Simulation summary

Experimentally, RbI (Fm-3m) has a formation enthalpy of -330 kJ/mol, or -1.7 eV/atom (298 K, thermochemical table). rock-salt rubidium iodide was studied in optB88-vdW, where its heat of formation equals -1.59 eV atom⁻¹.
spinel CuRh<sub>2</sub>S<sub>4</sub> was studied in r²SCAN+D4, where its heat of formation equals -0.59 eV atom⁻¹.
Measurements on Tl2Te3 (C2/c) find a formation enthalpy of -90.2 kJ/mol (at 298 K, by electromotive force measurements). Within vdW-DF2, dithallium tritelluride (space group Cc) is found to have a heat of formation of -0.20 eV atom⁻¹.
strontium bismuth niobium oxide (space group Cmc2<sub>1</sub>) was studied in PBE, where its heat of formation equals -2.29 eV atom⁻¹.
In the lab, TiSi (Pnma) shows a formation enthalpy of -39.2 kcal/mol (orthorhombic). Within HSE06, FeB-type titanium monosilicide is found to have a heat of formation of -0.81 eV atom⁻¹.
In experiments on V2C (phase not stated), the formation enthalpy is -35.4 kcal/mol (298 K). Within r2SCAN, orthorhombic vanadium hemicarbide is found to have a heat of formation of -0.56 eV atom⁻¹.
Measurements on YN (Fm-3m) find a formation enthalpy of -71.5 kcal/mol, or -1.55 eV/atom (fcc, 298 K). Within PBE0, rock-salt yttrium(III) nitride (space group Fm-3m) is found to have a heat of formation of -1.82 eV atom⁻¹.
In experiments on YRh (Pm-3m), the formation enthalpy is -152 kJ/mol (298 K, high temperature calorimetry). Within PBE0, B2 YRh is found to have a heat of formation of -1.04 eV atom⁻¹.
When CuSiO3·H2O (R-3) is measured, the formation enthalpy is -1.761 eV/atom (dioptase). CuSiO<sub>3</sub>·H<sub>2</sub>O dioptase was studied in BLYP, where its heat of formation equals -1.56 eV atom⁻¹.
When RbBr (Fm-3m) is measured, the formation enthalpy is -389 kJ/mol (298 K). rock-salt RbBr (space group Fm-3m) was studied in rev-vdW-DF2, where its heat of formation equals -1.80 eV atom⁻¹.
In the lab, BN (F-43m) shows a formation enthalpy of -266.1 kJ/mol (cubic (c-BN), 298 K). zinc-blende boron nitride was studied in vdW-DF-cx, where its heat of formation equals -1.36 eV atom⁻¹.
Within r²SCAN+rVV10, PbCu2O2 (space group C2/c) is found to have a heat of formation of -0.81 eV atom⁻¹.
Measurements on NaBO2 (R-3c) find a formation enthalpy of -977 kJ/mol (298 K). Within vdW-DF3-opt2, sodium metaborate (space group R-3c) is found to have a heat of formation of -2.39 eV atom⁻¹.
YbCd<sub>6</sub> (space group I23) was studied in r²SCAN+rVV10, corrected for spin-orbit coupling, where its heat of formation equals -0.23 eV atom⁻¹.
In experiments on ScNi2 (Fd-3m), the formation enthalpy is -129 kJ/mol, or -0.4457 eV/atom (powder, direct synthesis calorimetry). ScNi2 (space group Fd-3m) was studied in PBE+D3, where its heat of formation equals -0.55 eV atom⁻¹.
Experiment gives NbN (phase not stated) a formation enthalpy of -235.1 kJ/mol (298 K). Within optB88-vdW, rock-salt niobium(III) nitride is found to have a heat of formation of -1.16 eV atom⁻¹.
Experimentally, FePd3 (Pm-3m) has a formation enthalpy of -63.99 kJ/mol (high-temperature direct synthesis calorimetry). Within RPBE, L12 FePd3 (space group Pm-3m) is found to have a heat of formation of -0.12 eV atom⁻¹.
Experimentally, VPt3 (I4/mmm) has a formation enthalpy of -110 kJ/mol (direct synthesis calorimetry at 1473 K). D022 VPt<sub>3</sub> was studied in PET-OMat (a learned potential that was trained on PBE), at its own relaxed structure and not DFT's, where its heat of formation equals -0.46 eV atom⁻¹.
Within HSEsol, vacancy-ordered double perovskite cesium hexabromotellurate(IV) is found to have a heat of formation of -1.18 eV atom⁻¹.
Within PBE+D3, RbSn<sub>2</sub>Br<sub>5</sub> (space group I4/mcm) is found to have a heat of formation of -1.07 eV atom⁻¹.
PrPt2 (space group Fd-3m) was studied in BLYP, where its heat of formation equals -1.06 eV atom⁻¹.
When ScN (Fm-3m) is measured, the formation enthalpy is -75 kcal/mol (298 K). Within SCAN, rock-salt scandium(III) nitride (space group Fm-3m) is found to have a heat of formation of -2.20 eV atom⁻¹.
Experimentally, BaTiO3 (P4mm) has a formation enthalpy of -394.8 kcal/mol. Within revTPSS, cubic barium titanium oxide is found to have a heat of formation of -3.19 eV atom⁻¹.
When FeSO4 (phase not stated) is measured, the formation enthalpy is -928.4 kJ/mol (298 K). FeSO4 (space group Pnma) was studied in BEEF-vdW, where its heat of formation equals -1.23 eV atom⁻¹.
Zn2In2S5 (space group R3m) was studied in revTPSS, where its heat of formation equals -0.57 eV atom⁻¹.
Within PBE, BaNd<sub>2</sub>Ti<sub>3</sub>O<sub>10</sub> (space group P2<sub>1</sub>/m) is found to have a heat of formation of -3.22 eV atom⁻¹.
In the lab, Pd2Ga (Pnma) shows a formation enthalpy of -193.2 kJ/mol, or -0.6675 eV/atom (powder, direct synthesis calorimetry). Pd<sub>2</sub>Ga (space group Pnma) was studied in HSE06, where its heat of formation equals -0.79 eV atom⁻¹.
HfAu (space group P4/nmm) was studied in PET-OMATPES (a learned potential that was trained on r²SCAN), at its own relaxed structure and not DFT's, where its heat of formation equals -0.60 eV atom⁻¹.
orthorhombic YTiO<sub>3</sub> was studied in MS2, where its heat of formation equals -3.38 eV atom⁻¹.
Within r2SCAN, manganese selenophosphate (space group R-3) is found to have a heat of formation of -0.51 eV atom⁻¹.
Measurements on Y2SiO5 (C2/c) find a formation enthalpy of -2868 kJ/mol (high-temperature drop solution calorimetry). X2-yttrium monosilicate (space group C2/c) was studied in PBE0, where its heat of formation equals -3.53 eV atom⁻¹.
In the lab, FeSi (P213) shows a formation enthalpy of -80.39 kJ/mol (298 K, calorimetry by Körber and Oelsen). epsilon-FeSi (space group P213) was studied in r2SCAN, where its heat of formation equals -0.28 eV atom⁻¹.